orthorhombic PSF3 (Pmn2_1, #31), pressure: 8 GPa by HSE06+D3 -> calculated E_gap 6.19 eV
tetragonal Cs2PdHgBr6 (I4/mmm, #139) by GW (G₀W₀@PBEsol) -> calculated E_gap 2.22 eV
Mg2AgAlTe4 (I-42m), -1.5% biaxial strain in the (100) plane, other dimensions held by DSH -> calculated lowest direct bandgap 3.065 eV
monoclinic Fe2Co2Pd5Au3 (Cm, #8) by DFT-HSE06 (remark: doubtful: it includes the strain energy of another functional's geometry) -> formation energy from the elements -0.25 eV/atom
hexagonal Ni7Ge (P-6m2, #187), ε_biax = +1.2% in the (0001) plane by DFT-PBEsol -> strain perpendicular to the (0001) plane -0.931 %
orthorhombic Fe3Pt4Al (Pmmm, #47) by DFT-HSE06 -> calculated E_gap 0.00 eV
bixbyite Ni2O3 by OFR2 -> magnetic moment per atom 0.40 μB per atom
orthorhombic Al5PAs3Sb (Imm2, #44), using the Ga5PAs3Sb cell parameters by DFT-r2SCAN (remark: doubtful) -> direction-averaged hole mass mh (harmonic mean) 0.301 mₑ
rhombohedral WMoSi3C5 (R3m, #160), ε_biax = -3% in the (0001) plane by DFT-PBEsol -> calculated E_gap 0.00 eV
tetragonal Pd6BiTe2 (I4mm, #107) by DFT-PBEsol -> mean atomic volume 19.1 Å³ per atom
tetragonal CdAl2O4 (P-42m, #111) by DFT-HSE06 -> calculated E_gap 4.08 eV
monoclinic AgCdAlTe3 (Cm, #8), ε_biax = +0.8% in the (001) plane by evGW@r²SCAN -> calculated E_gap 1.61 eV
monoclinic V2SnO6 (C2/c, #15), using the Ta2SnO6 cell parameters by DFT-HSE06 -> calculated lowest direct bandgap 1.754 eV
monoclinic SnGeSSe3 (P2_1/m, #11), ε_biax = +3% in the (100) plane by HSE06+D3 -> unit cell dimension a 6.144 Å, unit cell dimension b 3.769 Å, c-axis lattice parameter 13.01 Å, volumetric mass density 5.075 g/cm³, average nearest-neighbour interatomic distance 2.557 Å, minimum distance from Ge to its nearest neighbors 2.444 Å
cubic YReFe4 (F-43m, #216) by DFT-r2SCAN -> volumetric mass density 9.537 g/cm³, average nearest-neighbour interatomic distance 2.619 Å, unit cell dimension a 7.028 Å, mean distance between the iron site and the 6 closest atoms 2.485 Å
trigonal PbMn2F6 (P-31m, #162), FM state by LDA+U -> maximum spin magnetic moment on a single atom 4.533 Bohr magnetons
monoclinic Mg2Cd2TeSe3 (Cm, #8) by DFT-r2SCAN (remark: doubtful) -> direction-averaged hole mass mh (harmonic mean) 0.662 mₑ
cubic ReFe2Si (Fm-3m, #225) by DFT-HSE06 -> maximum spin magnetic moment on a single atom 1.554 Bohr magnetons
WSnSSe3 (Cm) by r²SCAN+rVV10 -> mean atomic volume 24.1 Å³ per atom
tetragonal Au5Ag4 (I4/mmm, #139) by DFT-PBEsol -> electronic DOS in a window of about ±0.2 eV centered on the Fermi energy 0.263 states/eV per atom
Ti2SiC MAX phase by DFT-r2SCAN -> volumetric mass density 4.374 g/cm³, average nearest-neighbour interatomic distance 2.259 Å, unit cell dimension a 3.051 Å, c-axis lattice parameter 12.79 Å, mean distance between the titanium site and the 3 closest atoms 2.119 Å [measured: a = 3.047, c = 12.804 Å (powder XRD)]
tetragonal Ni9Al2Si (P4/mmm, #123) by DFT-r2SCAN -> unit cell dimension a 3.504 Å, c-axis lattice parameter 10.51 Å, volumetric mass density 7.854 g/cm³, average nearest-neighbour interatomic distance 2.455 Å, minimum distance from Al to its nearest neighbors 2.478 Å, longest Al–X distance (X = first-shell neighbor) 2.513 Å
cubic Ru (Pm-3n, #223) by DFT-r2SCAN -> calculated E_gap 0.00 eV [measured: Ru (hexagonal, P63/mmc): band gap = 0 eV (a metal, no gap)]
cubic TiNbF6 (Fm-3m, #225) by DFT-r2SCAN (remark: doubtful: a missing or small moment may come from starting with too little spin, or none) -> maximum spin magnetic moment on a single atom 1.141 Bohr magnetons